We ran DFT (PBEsol) on Al$_4$PSb$_3$ (space group Pmm2, orthorhombic) and found that its lowest Γ-point phonon frequency excluding acoustic modes (imaginary reported as negative) is 56.20 cm⁻¹.
We ran PBE+D3 on a sheet of BiSbTe$_3$ (in-plane ε$_{xx}$ = ε$_{yy}$ = +1.5%) and found that its IP is 4.49 eV.
When InGa$_5$P$_6$ (space group R3, rhombohedral) is calculated with SevenNet-0 (machine-learned potential), the lowest Γ-point phonon frequency excluding acoustic modes (imaginary reported as negative) is 75.09 cm⁻¹.
We ran DFT (PBEsol) on ScBiFe$_2$O$_6$ (space group R3, rhombohedral) (ferromagnetically ordered) and found that its largest local spin magnetic moment μ$_{spin}$ is 3.961 μ_B.
When Al$_4$SeS$_3$ (space group P3m1, trigonal) is calculated with GW (G0W0 from PBE), the theoretical E$_g$ is 2.22 eV.
When YInAl$_2$N$_4$ (space group Cm, monoclinic) (fixed YInGa$_2$N$_4$ cell) is calculated with vdW-DF2, the CBM effective mass is 0.18 m₀.
We ran DFT (PBEsol) on ScPb$_2$NbO$_6$ (space group Amm2, orthorhombic) ((001) plane strained biaxially by -1.5%) (remark: doubtful) and found that its CBM effective mass is 0.99 m₀.
We ran revPBE on Co$_2$AgPd (space group P2/m, monoclinic) and found that its net spin moment is 0.95 Bohr magnetons per atom.
We ran DFT (PBEsol) on WC-type VN (space group P-6m2) (remark: doubtful) and found that its near-Fermi-level density of states (DOS, window half-width ≈ 0.2 eV) is 0.153 states/eV per atom.
We ran DFT (PBE) on EuFe$_2$As$_2$ (space group I4/mmm, tetragonal) and found that its unit-cell parameter a is 3.978 Å, its length of lattice vector c is 10.73 Å, its density is 8.091 g/cm^3 and its average nearest-neighbor distance ⟨d$_{NN}$⟩ is 2.487 Å. As measured, it has a = 3.898, c = 12.085 Å (tetragonal ThCr2Si2-type, 300 K, X-ray diffraction).
When Ni$_4$SiGe$_3$ (space group Pm, monoclinic) (uniaxially strained by +2% along [010], zero transverse strain) is calculated with DFT (PBE), the near-Fermi-level density of states (DOS, window half-width ≈ 0.2 eV) is 0.337 states/eV per atom and the uniaxial normal stress (compression negative) is 3.388 GPa.
When 2H-AlCuO2 (space group P63/mmc) is calculated with DFT (PBE), the static dielectric constant is 9.6. As measured, AlCuO2 (R-3m) has a static permittivity of 9.3 (single crystal, in the basal plane, infrared reflectance and fringe fit).
When Pb$_2$ZrTiO$_6$ (space group Amm2, orthorhombic) (uniaxial strain ε = +1% along [010]) is calculated with PET-OMat-S (machine-learned potential), the energy relative to the unstrained structure is 0.576 meV/atom and the uniaxial normal stress (compression negative) is 1.304 GPa.
When Al2NP (space group R3m) is calculated with PET-OMat-S+D3(BJ) (machine-learned potential), the Hill shear modulus is 61.23 GPa, the VRH-averaged elastic modulus E is 156.3 GPa, the C11 is 194.8 GPa, the C12 is 54.25 GPa, the C13 is 73.59 GPa and the C33 is 276.2 GPa.
We ran DFT (PBE) on a sheet of BiAsSe$_2$Te (remark: doubtful) and found that its IP is 5.84 eV.
When Al$_4$PAs$_2$Sb (space group R3m, rhombohedral) (uniaxial strain ε = +0.5% along [0001]) is calculated with MACE-MPA-0 (machine-learned potential), the lowest Γ-point phonon frequency excluding acoustic modes (imaginary reported as negative) is 53.59 cm⁻¹.
When Sn$_2$Ge$_2$SSe$_7$ (space group Cm, monoclinic) (uniaxial strain ε = +3% along [001]) is calculated with PET-MAD-S 1.6+D3(BJ) (machine-learned potential), the average volume per atom is 24.4 Å³ per atom.
When InGa4AlN6 (space group P3m1) is calculated with DFT (PBEsol), the average volume per atom is 11.9 Å³ per atom.
When a sheet of AgI is calculated with HSE06 hybrid DFT, the electron affinity χ is 3.29 eV.
We ran DFT (PBEsol) on In$_2$Te$_5$ (space group I4/m, tetragonal) and found that its theoretical E$_g$ is 0.70 eV.
When GaB3As2Sb2 (space group P3m1) (at 8 GPa) is calculated with DFT (PBEsol), the average volume per atom is 16.7 Å³ per atom.
When HfTi2Fe (space group P4/mmm) is calculated with DFT-LDA, the average volume per atom is 15.0 Å³ per atom.
When Fe$_3$Co$_2$Cu$_7$ (space group P$\bar{4}$m2, tetragonal) (fixed Fe$_3$Co$_2$Ni$_7$ cell) is calculated with RPBE, the near-Fermi-level density of states (DOS, window half-width ≈ 0.4 eV) is 0.811 states/eV per atom, the spin polarization ratio near the Fermi energy is -63.40 % and the largest local spin magnetic moment μ$_{spin}$ is 2.668 μ_B.
We ran DFT (PBE) on RuNiPd (space group Fmm2, orthorhombic) and found that its net spin moment is 0.28 Bohr magnetons per atom.